DFT results

* K4Pt2S2TeSe (Cm): PET-OMAD-S (machine-learned potential) (remark: without LO-TO splitting) ω_max(Γ) 305 cm^-1
* Co2NiZnN (P4/mmm): DFT-HSE06 (remark: without LO-TO splitting) ω_max(Γ) 649 cm^-1
* Cr6AlGaN2 (Fm-3m): PET-OMat-S (machine-learned potential) (remark: without LO-TO splitting) ω_max(Γ) 648 cm^-1
* MgSn3Se4 (Cmmm): DFT-r2SCAN (remark: without LO-TO splitting) ω_max(Γ) 192 cm^-1
* TiSi4C5 (I-4m2): PET-OMAD-S (machine-learned potential) (remark: without LO-TO splitting) ω_max(Γ) 870 cm^-1
* CuHg2BSe2S2 (Pmn2_1): SevenNet-l3i5 (machine-learned potential) (remark: without LO-TO splitting) ω_max(Γ) 625 cm^-1
* Rb3As (Fm-3m): DFT-PBEsol (remark: without LO-TO splitting) ω_max(Γ) 90 cm^-1
* Al7As5Sb2 (R3m), pressure: 1.5 GPa: DFT-PBEsol (remark: without LO-TO splitting) ω_max(Γ) 386 cm^-1
* delafossite CuInO2 (R-3m), +1.5% uniaxial strain along [11-20], other dimensions held: DFT-r2SCAN (remark: without LO-TO splitting) ω_max(Γ) 661 cm^-1; vs experimental value: unstrained CuInO2 (3-layer polytype, R-3m): highest zone-centre phonon = 678 cm⁻¹ (powder, Raman)
* InAl3P2Sb2 (P-4m2): DFT-r2SCAN (remark: without LO-TO splitting) ω_max(Γ) 390 cm^-1
* ScRhIr2 (P4/mmm): DFT-PBEsol (remark: without LO-TO splitting) ω_max(Γ) 260 cm^-1
* B20 PtAl (P213), +1.5% shear strain between [110] and [001]: SevenNet-0 (machine-learned potential) (remark: without LO-TO splitting) ω_max(Γ) 301 cm^-1
* Sn4Pb (I4/m): DFT-PBEsol (remark: without LO-TO splitting) ω_max(Γ) 82 cm^-1
* Ti3Cu (P4/mmm): DFT-PBEsol (remark: without LO-TO splitting) ω_max(Γ) 274 cm^-1
* L12 TiPt3 (Pm-3m), +2% [111] uniaxial strain, lateral dimensions fixed: DFT-PBEsol (remark: without LO-TO splitting) ω_max(Γ) 175 cm^-1
* HfTaGaC (P-3m1), -1% isotropic strain within the (11-20) plane: DFT-PBEsol (remark: without LO-TO splitting) ω_max(Γ) 681 cm^-1
* AuGeAs (P3m1): DFT-HSE06 (remark: without LO-TO splitting) ω_max(Γ) 169 cm^-1
* WSi2 (Fddd): DFT-r2SCAN (remark: without LO-TO splitting) ω_max(Γ) 404 cm^-1; vs experimental value: WSi2 (I4/mmm): highest zone-centre phonon = 450 cm⁻¹ (film, Raman scattering)
* AgCoP (F-43m): MACE-MPA-0 (machine-learned potential) (remark: without LO-TO splitting) ω_max(Γ) 266 cm^-1
* In5P2As3 (Cm): PET-OMAD-S (machine-learned potential) (remark: without LO-TO splitting) ω_max(Γ) 315 cm^-1
* Sr3Ca3Pt3Ag2Au (C2): DFT-PBEsol (remark: without LO-TO splitting) ω_max(Γ) 185 cm^-1
* Mg2CoZn2Ag (C2/m): DFT-HSE06 (remark: without LO-TO splitting) ω_max(Γ) 294 cm^-1
* Ra2AsI (R-3m): PET-MAD-S 1.6 (machine-learned potential) (remark: without LO-TO splitting) ω_max(Γ) 133 cm^-1
* BaCdH2O2F2 (Pm): DFT-PBEsol (remark: without LO-TO splitting) ω_max(Γ) 3333 cm^-1